Calculated properties

Compound	Symmetry	Functional	Remark	ΔHf [eV per atom]	experiment
WMoS2Te2	P-6m2	DFT (PBEsol)	doubtful: it includes the strain energy of another functional's geometry	-0.49	-
In4Sn3Pb	I-42m	RPBE	-	0.08	-
TaSi5C4Ge2	P3m1	DFT (PBEsol)	-	0.19	-
TaMo	Pm-3m	DFT (PBE)	-	-0.19	-
K2TaAsO6	Fm-3m	MACE-MPA-0 (machine-learned potential)	-	-2.10	-
CaTiO3	P4mm	DFT (PBE)	doubtful: it includes the strain energy of another functional's geometry	-3.10	CaTiO3 (Pnma): formation enthalpy -3.442 eV/atom (298 K, Kubaschewski's thermochemical tables)
Zr9Cr4Fe	P63/mmc	DFT (PBE)	-	0.02	-
YLuAl2O6	P-3m1	DFT (PBE)	-	-3.30	-